Formula, Symmetry, System, Functional, Remark, Result, expt.
Al3As2Sb, "P3m1, trigonal", -, PBEsol, -, enthalpy of formation -0.29 eV/atom, -
HfZrCSe, R3m, -, SevenNet-0 (machine-learned potential), -, atomic volume 16.3 Å3/atom, -
NbPd5Zn, P4/mmm, -, HSE06, -, DOS near EF (about ±0.2 eV) 0.156 states/eV per atom; Hill-averaged shear modulus GH 75.48 GPa; Young's modulus (Voigt–Reuss–Hill average) 195.7 GPa; stiffness matrix element C11 256.2 GPa; stiffness matrix element C12 119.9 GPa; stiffness matrix element C13 123.7 GPa, -
SrAgIrGe2, "I-4m2, tetragonal", -, WC, -, atomic volume 19.8 Å3/atom, -
PbZn4Se2Te3, "R3m, rhombohedral", in the CdZn4Se2Te3 lattice, PBEsol+D3(BJ), -, calculated minimum direct energy gap 0.838 eV, -
IrSF, P3m1, -, optPBE-vdW, -, mh* (harmonic average over directions) 1.264 m₀; Hill-averaged shear modulus GH 31.31 GPa; Young's modulus (Voigt–Reuss–Hill average) 78.36 GPa; stiffness matrix element C11 184.9 GPa; stiffness matrix element C12 54.76 GPa, -
SrMg2TeO6, "R-3, rhombohedral", at 10 GPa, PBEsol, -, atomic volume 11.9 Å3/atom, -
BaMoPO6, "P312, trigonal", -, SevenNet-l3i5 (machine-learned potential), not the ground state, stiffness matrix element C44 34.16 GPa; Poisson's ratio from the Hill-averaged bulk and shear moduli 0.349; longitudinal sound speed in the polycrystalline material 5.785 km s⁻¹; shear sound speed (polycrystalline) 2.786 km s⁻¹; elastic-constant Debye temperature TD 385.3 K, -
boron nitride, "P-6m2, hexagonal", -, GFN1-xTB (tight binding), -, atomic volume 9.3 Å3/atom, BN (F-43m): volume 5.91 Å³/atom (diffraction)
Mg3Sr3As4P2, "P-62m, hexagonal", -, PET-OMAD-S (machine-learned potential), "doubtful: the cells may differ in a second way, such as a distortion that only some of them made, so their differences needn't come from the stated change", atomic volume 24.2 Å3/atom, -
Zr2Al, "I4/mcm, tetragonal", -, mBEEF, -, enthalpy of formation -0.35 eV/atom, -
ZrFe5, "F-43m, cubic", at 5 GPa, PBEsol, -, magnetization M 1.63 μ_B/atom, -